Relaxed structures from a DFT study of BAs (F-43m) with Si on 1.56% of the B sites (5.7×10²⁰ cm⁻³); periodic array of neutral dopants, at the undoped r2SCAN lattice

They can include metastable forms, forms that only their symmetry keeps from distorting, and reference structures, such as a clean host or a free molecule. Many lattices were held, and may come from another functional.

A doped cell (64 As, 63 B and 1 Si atoms), relaxed in r2SCAN on the undoped crystal's lattice:
128
Lattice="0 9.5689 9.5689 9.5689 0 9.5689 9.5689 9.5689 0" pbc="T T T"
Si 0 0 0
As 3.606 3.606 1.198
As 5.963 5.963 1.198
As 1.312 1.312 1.312
As 8.257 8.257 1.312
As 3.606 1.198 3.606
As 1.198 3.606 3.606
As 5.981 3.588 3.588
As 3.588 5.981 3.588
As 8.371 5.963 3.606
As 5.963 8.371 3.606
As 10.765 8.373 3.598
As 8.373 10.765 3.598
B 4.784 4.784 4.784
B 7.177 7.177 4.789
B 11.963 7.175 4.787
B 9.569 9.569 4.79
B 7.175 11.963 4.787
B 11.961 11.961 4.789
As 5.963 1.198 5.963
As 3.588 3.588 5.981
As 8.371 3.606 5.963
As 1.198 5.963 5.963
As 5.981 5.981 5.981
As 10.765 5.982 5.982
As 3.606 8.371 5.963
As 8.372 8.372 5.983
As 13.156 8.372 5.982
As 5.982 10.765 5.982
As 10.765 10.765 5.983
As 8.372 13.156 5.982
B 7.177 4.789 7.177
B 11.963 4.787 7.175
B 4.789 7.177 7.177
B 9.569 7.177 7.177
B 14.351 7.175 7.175
B 7.177 9.569 7.177
B 11.96 9.568 7.177
B 4.787 11.963 7.175
B 9.568 11.96 7.177
B 14.349 11.961 7.177
B 11.961 14.349 7.177
B 7.175 14.351 7.175
As 8.257 1.312 8.257
As 1.312 8.257 8.257
As 5.963 3.606 8.371
As 10.765 3.598 8.373
As 3.606 5.963 8.371
As 8.372 5.983 8.372
As 13.156 5.982 8.372
As 5.983 8.372 8.372
As 10.765 8.373 8.373
As 15.54 8.373 8.373
As 3.598 10.765 8.373
As 8.373 10.765 8.373
As 13.154 10.765 8.372
As 5.982 13.156 8.372
As 10.765 13.154 8.372
As 8.373 15.54 8.373
B 9.569 4.79 9.569
B 7.177 7.177 9.569
B 11.96 7.177 9.568
B 4.79 9.569 9.569
B 9.569 9.569 9.569
B 14.348 9.569 9.569
B 7.177 11.96 9.568
B 11.96 11.96 9.569
B 16.711 11.995 9.577
B 9.569 14.348 9.569
B 14.353 14.353 9.574
B 11.995 16.711 9.577
As 8.373 3.598 10.765
As 5.982 5.982 10.765
As 10.765 5.983 10.765
As 3.598 8.373 10.765
As 8.373 8.373 10.765
As 13.154 8.372 10.765
As 5.983 10.765 10.765
As 10.765 10.765 10.765
As 15.54 10.765 10.765
As 8.372 13.154 10.765
As 13.156 13.156 10.765
As 10.765 15.54 10.765
B 7.175 4.787 11.963
B 11.961 4.789 11.961
B 4.787 7.175 11.963
B 9.568 7.177 11.96
B 14.349 7.177 11.961
B 7.177 9.568 11.96
B 11.96 9.569 11.96
B 16.711 9.577 11.995
B 4.789 11.961 11.961
B 9.569 11.96 11.96
B 14.351 11.963 11.963
B 19.129 11.995 11.995
B 7.177 14.349 11.961
B 11.963 14.351 11.963
B 9.577 16.711 11.995
B 11.995 19.129 11.995
As 8.372 5.982 13.156
As 5.982 8.372 13.156
As 10.765 8.372 13.154
As 8.372 10.765 13.154
As 13.156 10.765 13.156
As 10.765 13.156 13.156
As 15.549 13.158 13.158
As 13.158 15.549 13.158
B 11.961 7.177 14.349
B 9.569 9.569 14.348
B 7.177 11.961 14.349
B 7.175 7.175 14.351
B 14.353 9.574 14.353
B 11.963 11.963 14.351
B 9.574 14.353 14.353
B 14.353 14.353 14.353
B 19.133 14.353 14.353
B 14.353 19.133 14.353
As 8.373 8.373 15.54
As 10.765 10.765 15.54
As 13.158 13.158 15.549
As 15.549 15.549 15.549
B 11.995 9.577 16.711
B 9.577 11.995 16.711
B 19.129 16.711 16.711
B 16.711 19.129 16.711
B 11.995 11.995 19.129
B 14.353 14.353 19.133
B 16.711 16.711 19.129
